Computed values

Calculations on Zr2Ir2CoNiAl2 (space group P-4m2) with WC yield an atomic volume of 15 Å3/atom.
In experiments on Ti2N (P42/mnm), the volume is 12.37 Å³/atom (diffraction). Calculations on epsilon-dititanium nitride with SevenNet-l3i5 (machine-learned potential) yield an atomic volume of 12 Å3/atom.
Experimentally, NiGe (Pnma) has a volume of 13.40 Å³/atom (diffraction). With PET-OMat-S (machine-learned potential), we obtain for MnP-type nickel monogermanide an atomic volume of 14 Å3/atom.
With PET-MAD-S 1.6 (machine-learned potential), we obtain for Ta8Mo (space group I4/mmm) an atomic volume of 18 Å3/atom.